Simulation summary

Task: estimate the DFT-PBE result for MgCNi3 [Pm-3m] (at 12 GPa).
Answer: volume 10.5 Å³/atom

Q: What does MACE-MPA-0 (machine-learned potential) give for ordered SnZr0.5Ti0.5O3 [Pmm2] (+3% uniaxial deformation along [010], cell otherwise fixed) (remark: doubtful: it relaxed to a cell whose proportions differ from the given one's by over 8%)?
A: The energy relative to the unstrained cell is 5.540 meV/atom and the uniaxial stress, positive in tension is 3.881 GPa.

Task: estimate the DFT-r2SCAN result for InScO3 (indium scandium oxide) [R3c].
Answer: calculated band gap 3.47 eV

Q: What does AM05 give for BAl2AsSb2 [P3m1] (remark: doubtful: the gap is so narrow that the bands may be crossed or inverted)?
A: The calculated smallest direct gap is 0.093 eV.

Task: estimate the DFT-PBEsol result for K4CuAgP2 [C2/m].
Answer: hole mass (harmonic mean over directions) 1.857 m_e

Task: estimate the DFT-r2SCAN result for NiAgSe2S2 [P2/m].
Answer: density of states within about 0.2 eV of the Fermi level 0.493 states/eV per atom

Q: What does DFT-PBEsol give for BaSnZr2O6 (barium tin zirconium oxide) [P4/mmm] (remark: without LO-TO splitting)?
A: The highest zone-center phonon frequency is 748 cm-1.

Q: What does GW (G₀W₀@PBEsol) give for AlB2N3 [P63mc] ((0001)-plane biaxial strain: -0.5%)?
A: The calculated smallest direct gap is 6.622 eV.

In experiments on Li2SiO3 (Cmc21), the volume is 9.83 Å³/atom (298 K, diffraction).
Q: What does MACE-MPA-0 (machine-learned potential) give for Li2SiO3 [Cmc21]?
A: The volume is 10.2 Å³/atom.

Task: estimate the PET-OMat-S (machine-learned potential) result for ordered Hf0.75Zr0.25N [Pm-3m].
Answer: volume 11.8 Å³/atom

Task: estimate the DFT-r2SCAN result for CuCdNiF6 [P-31c].
Answer: largest spin moment on one atom 1.770 μB

Experimentally, unstrained Li2ZnSnSe4 (monoclinic, Pc) has a band gap of 1.87 eV.
Q: What does DFT-PBE give for Li2ZnSnSe4 (lithium zinc tin selenide) [I-4] ((001)-plane biaxial strain: -1%)?
A: The calculated band gap is 1.52 eV.

Task: estimate the DFT-PBEsol result for LiFeAs (lithium iron arsenide) [P4/nmm].
Answer: density of states within about 0.2 eV of the Fermi level 0.613 states/eV per atom, spin polarisation near the Fermi level -39.29 % and largest spin moment on one atom 0.336 μB

Task: estimate the SevenNet-0+D3(BJ) (machine-learned potential) result for LaBiGa2O6 (lanthanum bismuth gallium oxide) [R3] (remark: without LO-TO splitting).
Answer: highest zone-center phonon frequency 660 cm-1

Q: What does DFT-PBE give for MgBi2SnO6 (magnesium bismuth tin oxide) [Cm] (at 5 GPa)?
A: The lattice constant a is 5.879 Å, the lattice constant b is 5.724 Å, the lattice constant c is 8.101 Å, the density is 8.008 g/cm³, the mean distance to the nearest neighbour is 2.030 Å and the shortest distance from Bi to its first shell of neighbours is 2.153 Å.

Task: estimate the DFT-PBEsol result for a two-dimensional crystal of BiSbTe3 (under an in-plane biaxial strain of +1.5%).
Answer: energy relative to the unstrained cell 2.941 meV/atom and mean in-plane stress, positive in tension 1.063 N/m

Experimentally, PtSi (Pnma) has a volume of 14.95 Å³/atom (diffraction).
Task: estimate the PET-OMAD-S (machine-learned potential) result for orthorhombic PtSi [Pnma].
Answer: volume 14.9 Å³/atom

When GaS (P63/mmc) is measured, the volume is 21.57 Å³/atom (diffraction).
Q: What does PBE+D3(BJ) give for GaS (gallium sulfide) [R3m]?
A: The volume is 21.7 Å³/atom.

Q: What does DFT-PBEsol give for Na2Cd3S4 [P-43m]?
A: The bulk modulus is 42 GPa.

Measurements on ZnGeAs2 (chalcopyrite, I-42d) find a density of 5.32 g/cm³.
Task: estimate the DFT-r2SCAN result for ZnGeAs2 [R3m].
Answer: lattice constant a 4.021 Å, lattice constant c 19.52 Å, density 5.246 g/cm³, mean distance to the nearest neighbour 2.422 Å, shortest distance from Zn to its first shell of neighbours 2.388 Å and longest distance from Zn to its first shell of neighbours 2.536 Å

Task: estimate the DFT-PBE result for Na3BiSbCl9 [P3m1].
Answer: hole mass (harmonic mean over directions) 0.710 m_e

Q: What does DFT-PBEsol give for CGe4Si7 [Cm]?
A: The density of states within about 0.4 eV of the Fermi level is 0.111 states/eV per atom, the shear modulus (Hill average) is 56.72 GPa, the Young's modulus (Hill average) is 141.1 GPa, the Poisson's ratio (Hill average) is 0.243, the Vickers hardness (empirical estimate) is 8.565 GPa and the longitudinal speed of sound in a polycrystal is 6.766 km/s.

Measurements on GaAlO3 (alloy, R-3c) find a band gap of 6.45 eV (film, XPS energy-loss onset).
Task: estimate the DFT-HSE06 result for GaAlO3 [R3c] (+0.5% uniaxial strain along [1-100]).
Answer: calculated band gap 5.75 eV

Q: What does SevenNet-0 (machine-learned potential) give for AgAl [R-3m] (+1.6% uniaxial strain along [0001])?
A: The energy relative to the unstrained cell is 1.293 meV/atom and the uniaxial stress, positive in tension is 1.482 GPa.

Task: estimate the DFT-PBEsol result for Ga2NSb [P-4m2].
Answer: density 6.224 g/cm³, mean distance to the nearest neighbour 2.224 Å, lattice constant a 3.126 Å, lattice constant c 7.515 Å and mean distance from the N site to its 4 nearest neighbours 1.962 Å

Task: estimate the rSCAN result for AlB3As4 [P-43m] (-4.5% biaxial strain in the (001) plane).
Answer: mean electron effective mass 0.31 m_e

Experimentally, Co2MnGa (Fm-3m) has a Debye temperature of 360 K (L21 full Heusler, single crystal, calorimetric, specific heat).
Task: estimate the DFT-PBEsol result for L21 Co2MnGa.
Answer: elastic Debye temperature 486.1 K

Q: What does revPBE give for hcp Co [P63/mmc] (remark: doubtful)?
A: The mean Fermi velocity is 3.267 10⁵ m/s.

Task: estimate the DFT-PBE result for HfPtS4 (hafnium platinum sulfide) [P2/m] (+2% uniaxial deformation along [100], cell otherwise fixed).
Answer: calculated band gap 0.73 eV

Q: What does PET-OMat-S (machine-learned potential) give for Hf2Zr3CN4 [I4mm] (+2% axial strain in the [110] direction)?
A: The volume is 12.3 Å³/atom.

Q: What does PET-OMAD-S (machine-learned potential) give for Co2PF [R-3m] (at 4 GPa)?
A: The volume is 9.8 Å³/atom.

Q: What does HSE06@PBE give for Ge5Si3 [Pmm2] (+1.5% uniaxial strain along [100], other dimensions held)?
A: The calculated smallest direct gap is 1.037 eV.